{"formula": "tetragonal MoTi2N3", "sg": "I4/mmm, no. 139", "xc": "PET-OMAD-S (machine-learned potential)", "formation enthalpy [eV/atom]": -1.39}
{"formula": "cubic perovskite caesium calcium fluoride", "xc": "PET-OMAD-S (machine-learned potential)", "bulk modulus B [GPa]": 53, "experiment": "bulk modulus = 50.9 GPa (from measured elastic constants)"}
{"formula": "tetragonal MgHgS2", "sg": "P-4m2, no. 115", "case": "(001) in-plane biaxial strain of -2%", "xc": "PBE+D3", "volume per atom [Å³/atom]": 24.1}
{"formula": "zinc-blende gallium monoarsenide", "sg": "F-43m, no. 216", "xc": "DFT-PBEsol", "electron effective mass [m_e]": 0.03, "experiment": "electron mass = 0.067 m_e (zinc blende, 0 K)"}
{"formula": "cubic nickel monohydride", "sg": "Fm-3m, no. 225", "xc": "DFT-r2SCAN", "electron-phonon coupling constant λ": 0.234, "electron mean free path (EMFP) at 300 K [nm]": 15.13}
{"formula": "L12 PtCu3", "case": "uniaxial strain ∥ [001]: +2.4%", "xc": "RPBE", "electronic density of states near the Fermi level (within about 0.2 eV) [states/eV per atom]": 0.391, "mean magnitude of the group velocity on the Fermi surface [10⁵ m/s]": 5.767, "E_strained − E_unstrained [meV/atom]": 2.097, "uniaxial tensile stress (negative in compression) [GPa]": 2.110}
{"formula": "trigonal CaAl2C2", "sg": "P-3m1, no. 164", "xc": "TPSS", "hole effective mass mh* harmonically averaged over directions [m_e]": 0.479}
{"formula": "InAlO3", "sg": "R3m", "case": "-1.2% biaxial strain in the (0001) plane", "xc": "DFT-PBEsol", "calculated direct gap Eg,dir [eV]": 2.599}
{"formula": "ceria (CeO2)", "sg": "Fm-3m", "xc": "LAK", "remark": "doubtful", "electron effective mass [m_e]": 3.51}
{"formula": "rock-salt ZrC", "sg": "Fm-3m", "xc": "DFT-r2SCAN", "electronic density of states near the Fermi level (within about 0.2 eV) [states/eV per atom]": 0.134, "G_VRH [GPa]": 172.4, "polycrystalline Young's modulus (Hill) [GPa]": 414.1, "second-order elastic constant C11 [GPa]": 474.3, "second-order elastic constant C12 [GPa]": 109.1, "second-order elastic constant C44 [GPa]": 165.9, "experiment": "shear modulus = 170 GPa (single crystal), Young's modulus = 402 GPa (nanoindentation), C11 = 472 GPa (single crystal, 298 K, carbon-deficient, ZrC0.89 to ZrC0.94), C12 = 98.7 GPa (cubic, single crystal, 298 K), C44 = 159.3 GPa (rock salt, single crystal)"}
{"formula": "HfZr2C2N", "sg": "P3m1", "xc": "DFT (LDA)", "formation enthalpy [eV/atom]": -1.41}
{"formula": "Ti", "sg": "Fm-3m", "case": "+0.8% biaxial strain in the (111) plane", "xc": "DFT-PBE", "ρλ figure of merit for basal-plane transport [10⁻¹⁶ Ω m²]": 5.525, "ρλ along the c-axis [10⁻¹⁶ Ω m²]": 5.742, "E_strained − E_unstrained [meV/atom]": 1.581, "mean in-plane stress (negative in compression) [GPa]": 1.576}